Simulation summary

## PtIrSi2 (space group Pmn21)
MACE-MPA-0 (machine-learned potential) results
volume: 14.9 Å³ per atom

## Ni2Pt (space group I4/mmm), -0.8% [110] uniaxial strain
PBE results
volume: 12.6 Å³ per atom

## CuSr2Cl4I2 (space group I4/mmm), at 3 GPa
rVV10 results
volume: 29.2 Å³ per atom

## Sr2SbCl (space group P3m1)
PBE results
volume: 40.8 Å³ per atom

## Pb5CdTe6 (space group C2/m)
GFN1-xTB (tight binding) results
volume: 30.1 Å³ per atom

## ordered In0.5Ga0.5Sb (space group P3m1), biaxially strained by +1% in the (0001) plane
PBE results
volume: 34.2 Å³ per atom

## Mo3ReS4Te4 (space group P3m1)
rVV10 results
volume: 22.0 Å³ per atom

## WMn3Co4P4 (space group Pm), +2.25% biaxial strain in the (100) plane
PBE results
volume: 11.9 Å³ per atom

## ordered ZnS0.8Te0.2 (space group I-4m2), biaxially strained by +1% in the (001) plane
PBEsol results
volume: 21.0 Å³ per atom

## GePb3C3Sn (space group P3m1), at 6 GPa
PET-OMat-S (machine-learned potential) results
volume: 20.0 Å³ per atom

## Rb2CdSe2O6 (space group R-3m)
r2SCAN results
volume: 17.2 Å³ per atom
measured: volume 17.07 Å³/atom (298 K, diffraction)

## ordered Mg0.5Zn0.5O (space group R3m), biaxially strained by -2% in the (10-10) plane
PBE results
volume: 12.0 Å³ per atom

## rutile RuO2
PET-OMat-S (machine-learned potential) results
volume: 10.6 Å³ per atom
measured: volume 10.46 Å³/atom (diffraction)

## AlBiO3 (space group R3m)
PET-OMat-S (machine-learned potential) results
volume: 11.5 Å³ per atom

## La2PbTiO6 (space group R-3)
MACE-MPA-0+D3(BJ) (machine-learned potential) results
volume: 14.9 Å³ per atom

## HfVRe (space group Imma), +1% uniaxial strain along [100]
PBEsol results
volume: 16.3 Å³ per atom

## Ge8Si7C (space group Cm), at 2 GPa
MACE-MPA-0 (machine-learned potential) results
volume: 19.8 Å³ per atom

## Ga3In3S2Se4 (space group Cm)
r²SCAN+D3(BJ) results
volume: 26.1 Å³ per atom

## ordered Sn0.75Ge0.25O2 (space group C2/m), biaxially strained by +1% in the (001) plane
CHGNet 0.3.0+D3(BJ) (machine-learned potential) results
volume: 11.7 Å³ per atom

## VTiO4 (space group Cmmm)
PBEsol results
volume: 10.0 Å³ per atom

## ordered Si0.5Ge0.5 (space group P-6m2)
LDA results
volume: 20.6 Å³ per atom

## CuIn5O8 (space group F-43m), +0.5% uniaxial strain along [001]
r2SCAN results
volume: 13.4 Å³ per atom

## GaN, at 8 GPa
GFN1-xTB (tight binding) results
volume: 12.1 Å³ per atom
measured: GaN (P63mc) at ambient pressure: volume 11.52 Å³/atom (diffraction)

## HgZn5Se3Te3 (space group P3m1)
r²SCAN+rVV10 results
volume: 26.2 Å³ per atom

## sphalerite-type CdSe
PET-OMat-S (machine-learned potential) results
volume: 29.9 Å³ per atom
measured: CdSe (P63mc): volume 28.05 Å³/atom (diffraction)

## CrSSe (space group P3m1)
rev-vdW-DF2 results
volume: 18.4 Å³ per atom

## ordered GeS0.125Se0.375Te0.5 (space group C2/m)
PET-MAD-S 1.6 (machine-learned potential) results
volume: 24.2 Å³ per atom

## Au3Ag2In2Sn3 (space group C2/m)
PET-OMat-S (machine-learned potential) results
volume: 24.1 Å³ per atom

## Ga2AlInAs3Sb (space group Pmm2), -1.5% biaxial strain in the (010) plane
GFN1-xTB (tight binding) results
volume: 24.2 Å³ per atom

## ordered Sn0.2Si0.8 (space group R-3m), biaxially strained by -1.2% in the (10-10) plane
PBE results
volume: 22.8 Å³ per atom

## ScLuO3 (space group P3m1)
LDA results
volume: 11.2 Å³ per atom

## La4CoZnO8 (space group Cmmm)
PBE+U results
volume: 14.0 Å³ per atom